Simulation summary

tetragonal Fe (space group I4/mmm), -1.5% biaxial strain in the (001) plane by DFT-r2SCAN -> volume 11.1 Å³ per atom [experimental value: unstrained Fe (Im-3m): volume = 11.78 Å³/atom (298 K, diffraction)]
wurtzite CdSe (space group P6₃mc) by PBE+D4 -> elastic constant C44 11.41 GPa [experimental value: C44 = 13.15 GPa (single crystal, 300 K)]
cubic intermetallic LiAg (space group Pm3̄m), on the lattice of ScAg by DFT-PBEsol -> mean distance to the nearest neighbour 2.929 Å, mean distance from the Li site to its 8 nearest neighbours 2.929 Å
V₂SiO₂, two-dimensional (2D) nanosheet by DFT-PBEsol -> density of states within about 0.2 eV of the Fermi level 0.900 states/eV per atom, spin polarisation near the Fermi level 40.81 %, largest spin moment on one atom 0.415 μB